r²SCAN gives tetragonal dimanganese antimonide (P4/nmm, tetragonal) a calculated density of 6.77 g/cm^3, a signed distance to the hull of all other phases (positive above) of -1 meV atom⁻¹, an E$_{coh}$ of 3.16 eV/atom and a N(E$_{F}$) of 0.51 per eV per atom. Experiment gives Mn2Sb (P4/nmm) a density of 7 g/cm³ (tetragonal, 298 K). r²SCAN predicts that the (1 0 1) tetragonal Nb$_{5}$Ge$_{3}$ surface has a surface energy γ of 1.94 J/m^2. G₀W₀@r2SCAN gives La$_{2}$WO$_{6}$ (I-42m, tetragonal) a calculated difference between the direct and fundamental G0W0 band gaps without excitonic effects of 0.16 eV. HSE predicts that promethia (Ia-3, cubic) (remark: 4f levels left out) has a calculated smallest direct band-gap energy E$_{g}$,dir of 5.23 eV. r²SCAN predicts that Ni$_{9}$O$_{10}$ (P-1, triclinic) has a shear modulus of elasticity of 94 GPa and an E-modulus of 243 GPa. AFQMC on cohesion (against r2SCAN) predicts that Ag$_{2}$CdSiTe$_{4}$ (I-42m, tetragonal) has a change in cohesive energy on going from DFT to auxiliary-field QMC of 0.06 eV/atom. r2SCAN+rVV10 gives Ag$_{2}$SnSeS$_{2}$ (Cmc2$_{1}$, orthorhombic) a total magnetic moment per atom of 0.00 μB/atom. r²SCAN predicts that La4Ir6O19 (I23) has an E$_{FM}$ − E$_{min}$ (minimum over collinear and non-collinear orders) of 8 meV per magnetic atom. r2SCAN+U predicts that Na$_{4}$Ni$_{5}$O$_{10}$ (P-1, triclinic) has a K$_{0}$ of 122 GPa. the RPA on formation and cohesion (on r2SCAN's orbitals) predicts that β-SrCN2 (R-3m) has an energy of formation from the elements within the RPA of -0.88 eV/atom and an atomisation energy per atom within the random phase approximation (RPA) of 5.42 eV/atom. In experiments on SrCN2 (phase not stated), the formation enthalpy is -72.5 kcal/mol (298 K). r2SCAN+rVV10 predicts that Cs2Mg2Te3 (C2/m) has an E$_{f}$ of -1.21 eV/atom. G₀W₀@HSE06 gives BaPtI6 (C2/c) a minimum direct G0W0 band gap (HSE06 starting point) of 2.39 eV and an E$_{g}$^dir − E$_{g}$ (HSE06+G0W0) of 0.09 eV. r2SCAN+rVV10 gives actinium mononitride (P6$_{3}$mc, hexagonal) a calculated density of 8.12 g/cm^3, a signed distance to the hull of all other phases (positive above) of 29 meV atom⁻¹ and an E$_{coh}$ of 5.64 eV/atom. r²SCAN gives fcc Hg (Fm-3m) a calculated density of 12.07 g/cm^3, a signed distance to the hull of all other phases (positive above) of 20 meV atom⁻¹, an E$_{coh}$ of 0.44 eV/atom and a N(E$_{F}$) of 0.31 per eV per atom. Experiment gives Hg (rhombohedral, R-3m) a density of 14.26 g/cm³. Experiment gives Hg (solid, R-3m) a cohesive energy of 15.45 kcal/mol (heat of sublimation at 0 K). r²SCAN predicts that NbNiGe (Pnma, orthorhombic) has a volume per atom of 14.1 Å³/atom. diffusion Monte Carlo on cohesion (with LDA's fixed nodes, against r2SCAN+rVV10) gives Li$_{3}$P$_{11}$ (Cm, monoclinic) a DMC correction to the cohesive energy of -0.15 eV/atom. r2SCAN+U gives Al$_{2}$VO$_{5}$ (Cmcm, orthorhombic) a calculated smallest direct band-gap energy E$_{g}$,dir of 0.75 eV. r²SCAN predicts that Mn$_{8}$Co (I4/mmm, tetragonal) has a shear modulus of elasticity of 66 GPa and an E-modulus of 160 GPa. the RPA on the volume (on r2SCAN's orbitals) gives LiNbO3-type lithium metatantalate a V$_{0}$ (RPA) of 10.45 Å³/atom. Measurements on it find a volume of 10.57 Å³/atom (293 K, diffraction). r²SCAN predicts that Mn$_{5}$Co$_{6}$Al (Cmmm, orthorhombic) has a total magnetic moment per atom of 1.67 μB/atom. r²SCAN gives Fe$_{14}$ZnGe (Cmmm, orthorhombic) a shear modulus of elasticity of 62 GPa and an E-modulus of 166 GPa. r2SCAN+U predicts that Cu3MgFe2O8 (R-3m) has a highest magnetic moment on any atom of 3.71 μ_B, a spontaneous magnetization of 0.41 T, a magnitude of the spin polarization at the Fermi level of 100 % and an E(lowest non-FM order) − E(FM) of -180 meV per magnetic atom. r²SCAN gives EuCoGe$_{3}$ (I4mm, tetragonal) a total magnetic moment per atom of 0.00 μB/atom. the RPA on formation and cohesion (on r2SCAN's orbitals) predicts that Heusler Co$_{2}$FeSn has an atomisation energy per atom within the random phase approximation (RPA) of 4.06 eV/atom. r²SCAN predicts that YFeSi$_{3}$ (I4mm, tetragonal) has a total magnetic moment per atom of 0.00 μB/atom. r²SCAN predicts that the (10-12) Hf$_{2}$Mn$_{3}$Ge surface (P6$_{3}$/mmc, hexagonal) has a work function φ of 3.48 eV. HSE predicts that NaGaSn$_{2}$N$_{4}$ (I-42m, tetragonal) has a calculated smallest direct band-gap energy E$_{g}$,dir of 1.58 eV and a calculated energy gap including spin-orbit interaction of 1.57 eV. r²SCAN gives Heusler Ni$_{2}$FeSi (Fm-3m, cubic) a highest magnetic moment on any atom of 2.98 μ_B, a spontaneous magnetization of 0.00 T, a magnitude of the spin polarization at the Fermi level of 0.00 % and an E(lowest non-FM order) − E(FM) of -9 meV per magnetic atom. r²SCAN predicts that MnV2O4 (I41/amd) has a highest magnetic moment on any atom of 3.91 μ_B, a spontaneous magnetization of 0.15 T and an E(lowest non-FM order) − E(FM) of -48.1 meV per magnetic atom. When MnV2O4 (Fd-3m) is measured, the ordered moment is 4.2 μB (for Mn, roughly, at 5 K, by neutron diffraction, on a powder). When MnV2O4 (spinel, Fd-3m) is measured, the saturation moment per atom is 0.293 μB (4 K). r2SCAN+U predicts that BaSrFe$_{4}$O$_{8}$ (P-31m, trigonal) has a highest magnetic moment on any atom of 3.65 μ_B, a spontaneous magnetization of 0.00 T and an E(lowest non-FM order) − E(FM) of -322 meV per magnetic atom. AFQMC on cohesion (against r2SCAN+rVV10) predicts that Li$_{2}$MgCl$_{4}$ (Imma, orthorhombic) has a change in cohesive energy on going from DFT to auxiliary-field QMC of 0.02 eV/atom. GGA-PBEsol predicts that thorium monosilicide (Pnma, orthorhombic) has an E$_{f}$ of -0.72 eV/atom. In experiments on it, the formation enthalpy is -126 kJ/mol (298 K).